DFT results

HSE06+D3 gives B2O3 in No. 19 a theoretical direct band gap of 6.94 eV, a crystal density of 2.26 g/cm³ and an energy above the convex hull of competing phases of 87 meV atom⁻¹. Measurements on B2O3 (amorphous) find a density of 1.844 g/cm³ (291 to 298 K). r2SCAN+U predicts that BaLa2MnO5 in No. 140 has a largest atom-resolved magnetic moment of 3.88 μB, a saturation magnetization of 0.00 T and an energy change from FM to the most stable non-FM ordering of -12 meV per magnetic atom. evGW0 from r2SCAN gives LiYF4 in I41/a an evGW0 direct band gap of 13.07 eV. Experiment gives it a band gap of 10.0 eV (scheelite). HSE06 gives orthorhombic TlF in Pbcm an average effective mass of holes parallel to the layers from HSE06 of 1.55 m_e. r2SCAN+U gives FeO6V2 in No. 15 a net spin moment of 0.00 μB/atom. HSE06 gives Cd2MgO4Sr in No. 31 a theoretical direct band gap of 2.86 eV and a theoretical band-gap energy (incl. SOC) of 2.80 eV. r2SCAN predicts that Ti2VMoC4 in R-3m has an average volume per atom of 9.8 Å³ per atom. r2SCAN+D4 gives HfSi2As2S2 in P-3m1 (temperature: 300) a c-axis phonon thermal conductivity κph at T = 300 K (Boltzmann transport equation, r²SCAN meta-GGA) of 0.99 W m-1 K-1. r2SCAN predicts that H4ScTi in No. 123 has a net spin moment of 0.00 μB/atom. r2SCAN predicts that the (11-21) surface of TiV2Mo6 in P-31m has a vacuum work function of 3.59 eV. HSE06 predicts that Mg2NbS2F3 in P-6m2 has a theoretical energy gap of 1.54 eV. Boltzmann equation in r2SCAN predicts that Cu2ZnGeTeS3 in Cm has a coherence fraction κC/(κP + κC) at 300 K from r2SCAN BTE calculations of 1.76 %, a r2SCAN Boltzmann-transport lattice thermal conductivity anisotropy (highest/lowest direction) at 300 K of 1.25, a worst-direction phonon thermal conductivity kph at 300 K (Boltzmann transport, r2SCAN) of 5.82 W m-1 K-1, a mean relative spectral width of the phonon modes at 300 K from Boltzmann transport theory at the r²SCAN level of 2.70 % and a direction-averaged lattice contribution to the thermal conductivity at 300 K from Boltzmann transport theory at the r2SCAN level of 6.49 W m-1 K-1. perturbation theory (r2SCAN) gives NaAgSb2 in Pna21 (temperature: 900, bands: hse06, carriers: electrons, doping: 19) a clamped-ion permittivity ε∞ used for AMSET transport calculations of 14.7. r2SCAN+U gives MnO2Zn in No. 122 a frequency of the highest optical mode at q = 0 neglecting LO–TO splitting of 530 cm⁻¹, a relative contribution of the strongest band to the total infrared intensity of 68 %, a maximum IR mode intensity of 1374 km/mol per formula unit, a summed intensity of all IR-active modes per unit volume of 40.52 km/mol per Å³ and a strongest IR peak wavenumber of 391 cm⁻¹. r2SCAN+rVV10 gives xenotime-type NdO4P a compression modulus of 144 GPa. When NdO4P (P21/c) is measured, the bulk modulus is 127 GPa (polycrystal). r2SCAN predicts that BCaNi3 in No. 221 has a net spin moment of 0.16 μB/atom. r2SCAN predicts that the HfPt2(311) surface in No. 225 (remark: perhaps lowered by a distortion) has a surface energy of 1.04 J m⁻². r2SCAN+rVV10 predicts that the AlSb(061) surface in No. 55 has a surface energy of 0.66 J m⁻². r2SCANh predicts that Ge2Si in No. 138 has a net spin moment of 0.00 μB/atom. PBEsol gives CMoN4Ti4 in No. 139 an E_f of -1.50 eV per atom. r2SCAN gives Ag2BeO4Si in No. 20 a modulus of rigidity (G) of 41 GPa and a modulus of elasticity of 112 GPa. HSE06 gives wurtzite GeSi in P63mc a theoretical direct band gap of 1.09 eV. r2SCAN+rVV10 predicts that RbCuTeS3 in Pbca has a compression modulus of 25 GPa. r2SCAN gives the Mg8Pd9Sn8(111) surface in No. 216 (another cut) a surface energy of 0.97 J m⁻².